| compound | symmetry | case | functional | remark | result | experimental value |
|---|---|---|---|---|---|---|
| Ge₂Si₃C₃Sn₂ | R3m | +2% biaxial strain in the (0001) plane | PET-OMat-S (machine-learned potential) | - | energy relative to the unstrained structure 8.781 meV atom⁻¹; mean in-plane stress σ_∥ (positive = tensile) 3.957 GPa | - |
| Ru₃Cu₂NiAl₆ | Cmmm | - | PET-OMat-S (machine-learned potential) | - | E_form -0.58 eV/atom | - |
| inverse spinel Mg2SnO4 | Imma | +1.5% shear strain between [010] and [001] | rigid-ion Morse (force field) | - | energy relative to the unstrained structure 0.734 meV atom⁻¹; tangential stress 1.348 GPa | - |
| Ba₃ZrPb₂O₉ | P3̄m1 | - | r²SCAN | - | E_form -2.48 eV/atom | - |
| VGe2Sb | R3m | - | SCAN | - | average DOS within approximately ±0.2 eV of the Fermi level 0.710 states/eV per atom; average electron speed at the Fermi level 2.659 10⁵ m/s | - |
| NaLiNb₂O₆ | R3 | - | GGA-PBEsol | - | orientationally averaged effective hole mass (harmonic average) 2.815 m_e | - |
| PdSi (palladium monosilicide) | P2₁3 | - | MACE-MPA-0 (machine-learned potential) | - | E_form -0.40 eV/atom | PdSi (Pnma): formation enthalpy -54 kJ/mol |
| K5AgS3 | P-62m | - | GGA-PBEsol | without LO-TO splitting | highest-frequency Γ mode without LO–TO splitting 259 1/cm | - |
| FeNi₃B₄ | Pm | +3.6% shear strain between [010] and [001] | GGA-PBE | - | calculated E_g 0.00 eV | - |
| Pb4SSe2Te | R3m | - | GFN1-xTB (tight binding) | - | elastic modulus C11 146.5 GPa; elastic modulus C12 52.99 GPa; elastic modulus C13 72.45 GPa; elastic modulus C33 84.09 GPa; elastic modulus C44 9.52 GPa | - |
| InGa3As4 | P-43m | - | HSEsol | - | calculated E_g 0.56 eV | In0.25Ga0.75As (alloy, F-43m): band gap 1.18 eV (film, strained on GaAs, optical measurement) |
| SnZnS₂ | P4mm | at 2 GPa | r2SCAN+rVV10 | doubtful | average DOS within approximately ±0.4 eV of the Fermi level 0.160 states/eV per atom | - |
| bronze-phase titanium dioxide | - | -2% uniaxial strain along [010] | GGA-PBE | - | energy relative to the unstrained structure 3.595 meV atom⁻¹; tension-positive uniaxial stress -4.537 GPa | - |
| Pb2NiWO6 | Fm-3m | -2% uniaxial strain along [001] | r²SCAN | - | total magnetic moment per atom 0.20 μ_B/atom | - |
| WMoTe₄ | - | sheet, +2% biaxial strain in its plane | Stillinger-Weber (force field) | - | energy relative to the unstrained structure 9.264 meV atom⁻¹; average in-plane stress (tensile positive) 1.936 N/m | - |
| AlNO₄ | I4̄ | - | GGA-PBE | - | calculated lowest direct bandgap 6.577 eV | - |
| Ge₂SeTe | - | sheet, +2% uniaxial strain in its plane, at right angles to a shortest lattice vector | r2SCAN+rVV10 | - | conduction band minimum below the vacuum level 3.65 eV | - |
| C54-titanium disilicide | - | -1% biaxial strain in the (001) plane | GGA-PBE | - | V/N 13.9 Å3/atom | unstrained TiSi2 (Fddd): volume 14.14 Å³/atom (diffraction) |
| Zr3GeO8 | I-42m | +1% uniaxial strain along [100] | rigid-ion Morse (force field) | - | energy relative to the unstrained structure -25.21 meV atom⁻¹; tension-positive uniaxial stress -5.253 GPa | - |
| Pb₃ZrTi₂O₉ | P4/mmm | - | GGA-PBEsol | - | orientationally averaged effective hole mass (harmonic average) 0.422 m_e | - |
| L12 PtCu₃ | - | at 2.5 GPa | GGA-PBE | - | V/N 12.8 Å3/atom | - |
| BaPbHf₂O₆ | P4/mmm | -0.8% biaxial strain in the (001) plane | HSE06@PBE | doubtful: the step to a band edge, which was taken from another method's bands, may not hold here | calculated E_g 4.91 eV | - |
| HfNb₃Si₄ | Pmmm | at 8 GPa | LDA (VWN) | - | average DOS within approximately ±0.2 eV of the Fermi level 0.478 states/eV per atom | - |
| ZrRuGe₂Si₂ | C2 | -3% uniaxial strain along [010], other dimensions held | GGA-PBEsol | - | average nearest-neighbor distance 2.627 Å; d_min(Zr–first shell) 2.628 Å; largest Zr–ligand distance in the first coordination shell 2.766 Å | - |